We ran BLYP on K2ReH9 [P-62m] and found that its formation energy is -0.3 eV/atom.
When A15 vanadium-gallium [#223] is calculated with HSEsol, the spin moment of V is 1.65 μB.
When C15 NbCr2 [Fd-3m] is calculated with vdW-DF3-opt2, the elastic constant C33 is 309 GPa, the elastic constant C44 is 64.8 GPa and the elastic constant C66 is 64.8 GPa.
We ran LAK on lutetium manganite (LuMnO3) [#185] and found that its lattice constant a is 6.091 Å and its lattice constant c is 11.490 Å. As measured, it has a = 6.038, c = 11.361 Å (293 K, diffraction).
When ErAu2 [#139] is calculated with r2SCANh, the volume is 20 Å³/atom. Experimentally, it has a volume of 19.94 Å³/atom (diffraction).
We ran BLYP on AlB2-type uranium diboride and found that its magnetic moment is 0.0 μB/atom.
We ran revPBE on MgBr2 [P-3m1] (remark: it relaxed far from the starting structure) and found that its lattice constant a is 3.939 Å and its lattice constant c is 8.610 Å. Experiment gives MgBr2 (P-3m1) a = 3.81, c = 6.26 Å (CdI2 type).
We ran r2SCAN on α-quartz-type gallium arsenate [#152] and found that its formation energy is -1.6 eV/atom. When it is measured, the formation enthalpy is -240.6 kcal/mol (298 K).
When delta-MoN [P63mc] is calculated with rVV10, the volume is 10 Å³/atom. Experimentally, it has a volume of 10.01 Å³/atom (diffraction).
We ran AM05 on 1T-hafnium ditelluride [#164] and found that its formation energy is -0.8 eV/atom.
When YbP [Fm-3m] is calculated with BEEF-vdW, the bulk modulus is 61 GPa. Measurements on it find a bulk modulus of 104 GPa (295 K, synchrotron powder X-ray diffraction under pressure).
When buetschliite (K2Ca(CO3)2) is calculated with optB86b-vdW, the elastic constant C33 is 53.8 GPa, the elastic constant C44 is 12.2 GPa and the elastic constant C66 is 42.8 GPa.
We ran HSE06 with spin-orbit coupling on Ba2ZnV2O8 [#14] (using the r²SCAN-relaxed structure) and found that its calculated band gap is 5.2 eV.
When HgIn2Te4 [I-42m] is calculated with RPBE, the lattice constant a is 6.438 Å and the lattice constant c is 13.340 Å. Measurements on it find a = 6.186, c = 12.37 Å (defect stannite).
When ThCr2Si2-type BaPd2As2 [I4/mmm] is calculated with PBE0, the volume is 21 Å³/atom.
We ran PBEsol on FeBr2 [P-3m1] and found that its volume is 24 Å³/atom. Experimentally, it has a volume of 25.63 Å³/atom (293 K, diffraction).